Calculated properties

Compound, Space group, Case, Functional, Remark, Mean atomic volume [A^3/atom], measured
perovskite FeO3Y, -, -, rev-vdW-DF2, -, 11.2, volume 11.19 Å³/atom (diffraction)
rutile O2Sn, No. 136, on the r2SCAN structure, AFQMC, "in a supercell of 12 atoms, carried to the infinite crystal by the RPA", 12.0, volume 11.92 Å³/atom (diffraction)
Ba2InSbSe5, No. 36, -, B3LYP, -, 32.4, "volume 29.56 Å³/atom (153 K, diffraction)"
Ga4SnS7, Pc, -, r2SCAN0, -, 23.3, "volume 22.91 Å³/atom (293 K, diffraction)"
BBe4, No. 129, -, HSE06+D3, -, 7.4, volume 8.00 Å³/atom (diffraction)
BiSbSe2Te, No. 160, -, revPBE, it relaxed far from the starting structure, 40.3, -
pyrite-type MnSe2, -, -, PBE0, -, 22.4, volume 22.02 Å³/atom (diffraction)
N8Si5Sr2, No. 31, -, PBE0, -, 12.1, -
Ag3CuS2, No. 141, -, HSEsol, -, 17.7, volume 18.41 Å³/atom (diffraction)
AlF6LiSr (LiSAF), -, -, DFT (LDA), -, 12.0, -
alpha-CdSO4, Pmn21, -, PBE+D3, -, 12.5, volume 12.12 Å³/atom (diffraction)
CePt2, Fd-3m, -, vdW-DF3-opt2, -, 19.1, -
CInZr2 MAX phase, -, -, B3LYP, -, 18.8, -
CsDyTe3Zn, No. 63, -, optB86b-vdW, -, 35.2, "volume 35.46 Å³/atom (153 K, diffraction)"
wakefieldite (O4VY), -, -, r2SCAN+D4, -, 13.2, volume 13.28 Å³/atom (diffraction)
O7Re2, No. 19, -, BEEF-vdW, -, 16.3, volume 14.38 Å³/atom (diffraction)
layered CoLiO2, -, -, PBE+D3, -, 8.0, volume 8.06 Å³/atom (diffraction)
Al4BaSe7, No. 7, -, BLYP, -, 29.6, "volume 25.32 Å³/atom (93 K, diffraction)"
B1 HNa, -, -, LAK, -, 13.3, volume 14.53 Å³/atom (diffraction)
AlBeHO5Si, No. 14, -, revTPSS, -, 8.8, volume 8.67 Å³/atom (diffraction)
1T-SnSe2, P-3m1, -, RPBE, it relaxed far from the starting structure, 36.9, volume 25.64 Å³/atom (diffraction)
corundum-type Co4Nb2O9, -, -, RPBE, -, 11.3, volume 10.96 Å³/atom (diffraction)
AlSb, F-43m, -, PBE+D3, -, 29.1, volume 28.86 Å³/atom (diffraction)
CsErSe3Zn, No. 63, -, DFT-PBE, -, 30.8, "volume 29.45 Å³/atom (153 K, diffraction)"
BrCdHgS, No. 65, -, LAK, -, 29.8, -
S3SnTl2, No. 12, -, DFT (LDA), -, 25.3, volume 27.15 Å³/atom (diffraction)
Se5SnSr2, No. 18, -, DFT-PBEsol, -, 26.3, "volume 26.77 Å³/atom (293 K, diffraction)"
NTi, -, -, vdW-DF-cx, -, 9.3, volume 9.49 Å³/atom (diffraction)
NaS2Yb, No. 166, -, vdW-DF3-opt2, -, 21.7, volume 22.07 Å³/atom (diffraction)
chalcopyrite AlCuS2, -, -, optB86b-vdW, -, 18.5, volume 18.38 Å³/atom (diffraction)
Se4Sn2Sr, No. 43, -, PBE0, it relaxed far from the starting structure, 31.4, "volume 28.99 Å³/atom (293 K, diffraction)"
ω-B2W, -, -, vdW-DF3-opt2, -, 9.2, volume 8.91 Å³/atom (diffraction)